Computed values

When AlIn₂N₆Sc₃ in Cm is calculated with PET-OMat-S (machine-learned potential), the bulk modulus is 180 GPa.
We ran GGA-PBEsol on the (111) surface of Zr3Al in Pm-3m (5.1 Å film) and found that its density of states within about 0.2 eV of the Fermi energy is 1.989 states/eV per atom.
When MgSnAs2 in R3m is calculated with PET-OMAD-S (machine-learned potential), the V/N is 28 Å³/atom.
When Al₂CoIr in Fm3̄m is calculated with LDA, the calculated Eg is 0.0 eV.
When double perovskite strontium aluminum tantalate is calculated with GGA-PBE, the E_form is -3.1 eV per atom.
We ran PBE+D3 on C incorporated on the N sublattice (C_N) in aluminum nitride (AlN) (+0.75% (0001) epitaxial strain, dopant fraction 1/18) (remark: doubtful: it includes the strain energy of another functional's geometry) and found that its substitution energy is 4.8 eV.
We ran vdW-DF-C09 on a (112̄0) slab of S₂TlY in R3̄m (4.0 Å thick film) and found that its calculated Eg is 2.5 eV.
When Hf2ZrAl in Pmm2 is calculated with GGA-PBE, the calculated Eg is 0.0 eV.
We ran GGA-PBEsol on NbO₄Ti in I4̄m2 and found that its a is 3.904 Å, its lattice constant c is 9.552 Å, its ρ is 4.672 g/cm3, its avg. NN distance rNN is 1.988 Å and its closest atom–atom distance is 1.988 Å.
When Pb₅S₃SeTe in R3m is calculated with MACE-MPA-0 (machine-learned potential), the V/N is 29 Å³/atom.
We ran PBE+D3 on a (101̄0) slab of wurtzite copper hydride (7.3 Å thick film) (remark: doubtful: it includes the strain energy of another functional's geometry) and found that its surface energy γ is 1.0 J m-2.
We ran rVV10 on a (110) slab of rock salt calcium selenide (12.5 Å thick film) (remark: doubtful: it includes the strain energy of another functional's geometry) and found that its surface energy γ is 1.0 J m-2.
We ran revPBE on Hg4SeS3 in P-43m (remark: doubtful: it includes the strain energy of another functional's geometry) and found that its ΔH_mix relative to HgSe (F4̄3m) and HgS (F4̄3m) is 4.309 meV per atom.
When the (11-20) surface of InAlO3 in R3m (8.1 Å film) is calculated with GGA-PBEsol, the avg. NN distance rNN is 1.892 Å, the z_max − z_min of the slab's atomic positions is 8.009 Å and the closest atom–atom distance is 1.723 Å.
We ran r²SCAN on a (100) slab of Fe₂Ni in C2/m (18.4 Å thick film) (remark: doubtful: it includes the strain energy of another functional's geometry) and found that its surface energy γ is 2.2 J m-2.
We ran GGA-PBE on an atomically thin sheet of CdCl₆Sn and found that its VBM depth below vacuum is 8.0 eV.
We ran GGA-PBEsol on a (110) slab of rock salt hafnium nitride in Fm3̄m (9.6 Å thick film) and found that its surface energy γ is 3.0 J m-2.
When CCaFKO₃ in P6̄m2 is calculated with GGA-PBE, the a is 5.153 Å, the lattice constant c is 4.494 Å, the ρ is 2.542 g/cm3, the avg. NN distance rNN is 1.782 Å and the closest atom–atom distance is 1.293 Å. Measurements on it find a = 5.101, c = 4.455 Å (295 K, diffraction).
We ran r²SCAN on a (100) slab of Ge₂Si₂TaW in C2/m (12.3 Å thick film) and found that its density of states within about 0.2 eV of the Fermi energy is 0.496 states/eV per atom.
When CGe₃Pb₂Si₂ in Fmm2 is calculated with vdW-DF-cx (remark: doubtful: it includes the strain energy of another functional's geometry), the E_form is 0.4 eV per atom.
We ran LAK on a (010) slab of tantala (Ta₂O₅) in Cmmm (13.0 Å thick film) (remark: doubtful: it includes the strain energy of another functional's geometry) and found that its surface energy γ is 0.8 J m-2.
When AlCu₂InO₈Sn₂ in C2/m is calculated with GGA-PBEsol, the ρ is 6.315 g/cm3, the avg. NN distance rNN is 1.991 Å, the a is 10.73 Å, the lattice parameter b is 5.893 Å, the lattice constant c is 6.257 Å and the lattice angle β of the conventional cell is 122.5 degrees.
When KAgSiO3 in C2/c is calculated with MACE-MPA-0 (machine-learned potential), the wavenumber of the lowest-lying optical phonon at the Brillouin zone centre (negative if imaginary) is -38.45 cm^-1.
We ran PW91 on Cl substituting for C in 2H-SiC in P63mc (1 in 18) and found that its calculated largest energy gap near the Fermi level is 1.740 eV and its calculated energy gap between occupied and unoccupied states is 0.000 eV. In experiments on undoped SiC (2H, P63mc), the band gap is 3.2 eV.
When Pb₆S₂Se₃Te in Cm is calculated with PET-OMAD-S (machine-learned potential), the V/N is 29 Å³/atom.
When the (10-10) surface of ZrVC2 in R-3m (4.5 Å film) is calculated with r²SCAN, the WF is 3.7 eV.
We ran MS2 on a neutral Sc antisite on the In site (Sc_In) in InNi₂Sc₂ in P4/mbm (pure-element reservoirs, 30-atom supercell) (remark: doubtful: it includes the strain energy of another functional's geometry) and found that its E_form is 0.8 eV.
When a neutral O interstitial in HfZrO4 in P21 (24-atom cell) is calculated with GGA-PBE, the calculated largest energy gap near the Fermi level is 3.517 eV and the calculated energy gap between occupied and unoccupied states is 3.517 eV.
We ran LDA on a neutral Se vacancy (V_Se) (site 1 of 5) in ordered WSe₁.₂₅Te₀.₇₅ in Pm (24 atoms/cell) and found that its calculated largest energy gap near the Fermi level is 0.499 eV and its calculated energy gap between occupied and unoccupied states is 0.499 eV.
We ran WC on the (001) surface of Co2NiSi6 in Immm (5.6 Å film) and found that its WF is 4.8 eV.
We ran r²SCAN on a neutral Ti vacancy (V_Ti) (site 2 of 2) in ordered Zr₀.₂₅Ti₀.₇₅Si₂ in Amm2 (pure-element reservoirs, 36-atom supercell) and found that its E_form is 3.2 eV.
When GeN₂OSi in P2₁ is calculated with HSE06@PBE, the calculated minimum vertical band gap is 5.283 eV.